BaNbMnAs2 [I-4m2, tetragonal] / PBEsol / unit-cell parameter a: 3.977 Å / cell parameter along the c axis: 13.74 Å / density ρ: 6.648 g cm⁻³ / mean NN distance: 2.708 Å
ordered In0.25Ga0.75Se0.5S0.5 [P3m1, trigonal], (0001) in-plane biaxial strain of +1.2% / PBE+D3(BJ) / unit-cell parameter a: 3.799 Å / cell parameter along the c axis: 15.79 Å / density ρ: 4.593 g cm⁻³ / mean NN distance: 2.472 Å / shortest Se–neighbor distance in the first coordination shell: 2.489 Å / longest center-to-vertex distance in the Se coordination polyhedron: 2.491 Å
MgCd2O3 [P-3m1, trigonal], (0001) in-plane biaxial strain of -2% / PBE / unit-cell parameter a: 3.178 Å / cell parameter along the c axis: 8.237 Å / density ρ: 6.851 g cm⁻³ / mean NN distance: 2.256 Å / shortest Cd–neighbor distance in the first coordination shell: 2.347 Å / longest center-to-vertex distance in the Cd coordination polyhedron: 2.374 Å
Ag2CuSn [Pmm2, orthorhombic], under uniaxial strain of -1% in the [001] direction / r2SCAN / unit-cell parameter a: 4.635 Å / lattice parameter b: 6.041 Å / cell parameter along the c axis: 4.945 Å / density ρ: 9.547 g cm⁻³ / mean NN distance: 2.833 Å / shortest Cu–neighbor distance in the first coordination shell: 2.841 Å
Ti7Nb2 [P-6m2, hexagonal], under uniaxial strain of -0.8% in the [0001] direction / PBE / unit-cell parameter a: 4.645 Å / cell parameter along the c axis: 8.333 Å / density ρ: 5.556 g cm⁻³ / mean NN distance: 2.710 Å / shortest Ti–neighbor distance in the first coordination shell: 2.682 Å / longest center-to-vertex distance in the Ti coordination polyhedron: 3.025 Å
Zn3InAlO6 [R3m, rhombohedral], under uniaxial strain of +1% in the [0001] direction / PBEsol / unit-cell parameter a: 3.240 Å / cell parameter along the c axis: 41.70 Å / density ρ: 5.704 g cm⁻³ / mean NN distance: 1.956 Å / shortest Zn–neighbor distance in the first coordination shell: 1.961 Å / longest center-to-vertex distance in the Zn coordination polyhedron: 1.984 Å
Y3ScIn2N6 [Pmmm], +3% biaxial strain in the (001) plane / r2SCAN / unit-cell parameter a: 3.481 Å / lattice parameter b: 4.900 Å / cell parameter along the c axis: 9.975 Å / density ρ: 6.104 g cm⁻³ / mean NN distance: 2.395 Å / shortest N–neighbor distance in the first coordination shell: 2.341 Å
MoN [P63/mmc, hexagonal], under uniaxial strain of +2.4% in the [0001] direction / r2SCAN / unit-cell parameter a: 2.834 Å / cell parameter along the c axis: 11.67 Å / density ρ: 8.995 g cm⁻³ / mean NN distance: 2.170 Å / shortest N–neighbor distance in the first coordination shell: 2.148 Å / longest center-to-vertex distance in the N coordination polyhedron: 2.238 Å [measured: unstrained MoN (phase not stated): density 9180 kg/m³]
CdCl2 [R-3m, rhombohedral], (0001) in-plane biaxial strain of -1.5% / r2SCAN+D3(BJ) / unit-cell parameter a: 3.784 Å / cell parameter along the c axis: 17.64 Å / density ρ: 4.174 g cm⁻³ / mean NN distance: 2.631 Å / shortest Cl–neighbor distance in the first coordination shell: 2.631 Å / longest center-to-vertex distance in the Cl coordination polyhedron: 2.631 Å [measured: unstrained CdCl2 (CdCl2 type, R-3m): a = 3.85, c = 17.46 Å; unstrained CdCl2 (hexagonal, R-3m): density 4.05 g/cm³]
HfSeTe [P3m1, trigonal], at p = 2 GPa / PBE+D3(BJ) / unit-cell parameter a: 3.742 Å / cell parameter along the c axis: 6.213 Å / density ρ: 8.485 g cm⁻³ / mean NN distance: 2.719 Å / average Hf-site bond length (6 nearest neighbors): 2.755 Å
RhCo3Si4 [R3, rhombohedral] / PBE / unit-cell parameter a: 6.370 Å / cell parameter along the c axis: 7.861 Å / density ρ: 7.071 g cm⁻³ / mean NN distance: 2.341 Å / shortest Rh–neighbor distance in the first coordination shell: 2.397 Å / longest center-to-vertex distance in the Rh coordination polyhedron: 2.791 Å
Zn5S3Se2 [R3m], +2% uniaxial strain along [1-100] / PBE / unit-cell parameter a: 3.983 Å / cell parameter along the c axis: 48.09 Å / density ρ: 4.442 g cm⁻³ / mean NN distance: 2.391 Å / shortest Zn–neighbor distance in the first coordination shell: 2.355 Å / longest center-to-vertex distance in the Zn coordination polyhedron: 2.489 Å
W3O8 [Cmmm, orthorhombic], (001) in-plane biaxial strain of -0.75% / PBE / unit-cell parameter a: 6.494 Å / lattice parameter b: 10.21 Å / cell parameter along the c axis: 3.815 Å / density ρ: 8.919 g cm⁻³ / mean NN distance: 1.914 Å / shortest W–neighbor distance in the first coordination shell: 1.892 Å
ordered In0.5Ga0.5P0.5As0.5 [P3m1, trigonal], (0001) in-plane biaxial strain of -2.4% / PBEsol / unit-cell parameter a: 3.959 Å / cell parameter along the c axis: 6.822 Å / density ρ: 5.209 g cm⁻³ / mean NN distance: 2.445 Å / shortest As–neighbor distance in the first coordination shell: 2.441 Å / longest center-to-vertex distance in the As coordination polyhedron: 2.539 Å
Li2HfWO6 [R3, rhombohedral] / PBE / unit-cell parameter a: 5.207 Å / cell parameter along the c axis: 13.94 Å / density ρ: 7.186 g cm⁻³ / mean NN distance: 1.966 Å / shortest Li–neighbor distance in the first coordination shell: 2.017 Å / longest center-to-vertex distance in the Li coordination polyhedron: 2.278 Å
LaCuOSe [P4/nmm, tetragonal], (110) in-plane biaxial strain of -1% / PBE / unit-cell parameter a: 4.073 Å / cell parameter along the c axis: 8.754 Å / density ρ: 6.802 g cm⁻³ / mean NN distance: 2.450 Å / shortest Se–neighbor distance in the first coordination shell: 2.519 Å / longest center-to-vertex distance in the Se coordination polyhedron: 2.519 Å [measured: unstrained LaCuOSe (P4/nmm): a = 4.067, c = 8.797 Å (diffraction)]